DFT results

Co2ZrPb (Fm-3m) was studied in PBE, where its magnetic moment equals 0.50 μB per atom.
Within DD-r2SCANH with spin-orbit coupling, Tl2PtF6 (Fm-3m) is found to have an excess of the least direct gap over the band gap by DD-r2SCANH of 0.00 eV.
Mg3Hf3Os2In2 (P4/mmm) was studied in r²SCAN, where its bulk modulus equals 83 GPa.
vanadium metal (V) (Pm-3n) (spin polarization neglected) was studied in PBE, where its volume equals 13.7 Å³ per atom. In experiments on V (Im-3m), the volume is 13.83 Å³/atom (diffraction).
chromium oxide bromide (CrOBr) (Pmmn) was studied in PBE, where its magnetic moment equals 0.00 μB per atom.
Rb2Mg(CO3)2 (R-3m) was studied in r²SCAN, where its shear modulus equals 25 GPa and its Young's modulus equals 65 GPa.
Within r²SCAN, lithium tetrathiophosphate (Li3PS4) (P63mc) is found to have a volume of 19.8 Å³ per atom.
SbBO3 (R3c) was studied in r²SCAN, where its magnetic moment equals 0.00 μB per atom.